When Na2WO4 (Fd-3m) is measured, a = 9.122 Å (cubic spinel, ceramic, 300 K, powder XRD). rVV10 predicts that Na2WO4 (sodium tungstate) in Fd-3m has a lattice constant a of 9.144 Å.
When ZrCl4 (P2/c) is measured, a = 6.361, b = 7.407, c = 6.256 Å (X-ray diffraction, on the paper's own axes). HSE06 gives ZrCl4 in P2/c a lattice constant a of 7.015 Å, a lattice constant b of 8.347 Å, a lattice constant c of 6.307 Å and a cell angle β of 106.14 degrees.
r²SCAN+rVV10 predicts that GdCd4O10B3 in Cm has a lattice constant a of 7.906 Å, a lattice constant b of 15.638 Å, a lattice constant c of 3.515 Å and a cell angle β of 99.96 degrees.
When CrB2 (P6/mmm) is measured, a = 2.973 Å (hexagonal). r²SCANh predicts that AlB2-type chromium diboride has a lattice constant a of 2.973 Å and a lattice constant c of 3.107 Å.
When Ir2Ce (Fd-3m) is measured, a = 7.571 Å (C15 Cu2Mg type). vdW-DF2 predicts that C15 Laves phase Ir2Ce has a lattice constant a of 7.862 Å.
Experiment gives BaS (Fm-3m) a = 6.386 Å (powder, XRD). PBE predicts that rock-salt barium sulfide has a lattice constant a of 6.432 Å.
As measured, Ag2NbS8P2 (Pnma) has a = 12.219, b = 26.372, c = 6.752 Å (diffraction, on the paper's own axes). SCAN gives Ag2NbS8P2 in Pnma a lattice constant a of 12.320 Å, a lattice constant b of 26.600 Å and a lattice constant c of 6.788 Å.
When Pb (Fm-3m) is measured, a = 4.96 Å. r²SCAN+D4 gives Pb in Fm-3m a lattice constant a of 4.973 Å.
Experiment gives Ir2Nd (Fd-3m) a = 7.605 Å (C15 Cu2Mg type). rVV10 gives cubic Laves phase Ir2Nd a lattice constant a of 7.771 Å.
Experimentally, TiCoSn (F-43m) has a = 5.997 Å (diffraction). r²SCAN0 predicts that TiCoSn in F-43m has a lattice constant a of 6.015 Å.
In the lab, ScAlO3 (Pnma) shows a = 5.232, b = 7.205, c = 4.937 Å (283 K, diffraction, on the paper's own axes). PBE gives orthorhombic perovskite scandium aluminate a lattice constant a of 5.258 Å, a lattice constant b of 7.302 Å and a lattice constant c of 4.967 Å.
In the lab, BaWO4 (I41/a) shows a = 5.614, c = 12.715 Å (tetragonal). vdW-DF3-opt2 gives scheelite-type BaWO4 in I41/a a lattice constant a of 5.624 Å and a lattice constant c of 12.650 Å.
In the lab, CoGa3 (P42/mnm) shows a = 6.26, c = 6.48 Å (CoGa3 type, tP16). PBE+D3 predicts that CoGa3 in P42/mnm has a lattice constant a of 6.199 Å and a lattice constant c of 6.377 Å.
When IrGe (Pnma) is measured, a = 5.605, b = 3.484, c = 6.296 Å (orthorhombic MnP-type, Pnma setting, single crystal X-ray diffraction, on the paper's own axes). revPBE+D3 predicts that IrGe in Pnma has a lattice constant a of 5.585 Å, a lattice constant b of 3.485 Å and a lattice constant c of 6.271 Å.
As measured, MoN (P63mc) has a = 5.725, c = 5.608 Å (hexagonal, superstructure cell with doubled axes). r²SCAN0 predicts that δ-molybdenum mononitride in P63mc has a lattice constant a of 5.728 Å and a lattice constant c of 5.578 Å.
Measurements on CeSn3 (Pm-3m) find a = 4.721 Å (powder, 293 K, X-ray diffraction). PBE+D3 gives CeSn3 in Pm-3m a lattice constant a of 4.655 Å.
In experiments on Ag2RbSbS4 (P3221), a = 6.63, c = 16.7 Å (diffraction). vdW-DF2 predicts that Ag2RbSbS4 in P3221 has a lattice constant a of 6.891 Å and a lattice constant c of 17.356 Å.
When GaAs (F-43m) is measured, a = 5.653 Å (zincblende, table headed low temperature). BEEF-vdW gives zinc-blende GaAs in F-43m a lattice constant a of 5.787 Å.
As measured, ZrAl2 (P63/mmc) has a = 5.282, c = 8.748 Å (Zn2Mg type). revTPSS gives C14 zirconium dialuminide a lattice constant a of 5.264 Å and a lattice constant c of 8.710 Å.
As measured, SrTe (Fm-3m) has a = 6.66 Å (cF8). rev-vdW-DF2 gives rock-salt strontium telluride a lattice constant a of 6.656 Å.
In the lab, NaMnF3 (Pnma) shows a = 5.747, b = 8.004, c = 5.548 Å (diffraction, on the paper's own axes). PBE0 predicts that NaMnF3 in Pnma has a lattice constant a of 5.764 Å, a lattice constant b of 8.020 Å and a lattice constant c of 5.544 Å.
In experiments on LaC2 (I4/mmm), a = 3.93, c = 6.57 Å (CaC2 type). r²SCAN+D4 gives tetragonal lanthanum dicarbide a lattice constant a of 3.939 Å and a lattice constant c of 6.564 Å.
When Bi2Cs (Fd-3m) is measured, a = 9.76 Å (C15 Cu2Mg type). BEEF-vdW gives C15 Bi2Cs a lattice constant a of 9.951 Å.
Experiment gives BaMgF4 (Cmc21) a = 4.126, b = 14.518, c = 5.821 Å (orthorhombic BaZnF4 type, single crystal, Cmc21 setting, single-crystal diffraction data from literature, on the paper's own axes). r²SCAN0 gives BaMgF4 in Cmc21 a lattice constant a of 4.102 Å, a lattice constant b of 14.420 Å and a lattice constant c of 5.795 Å.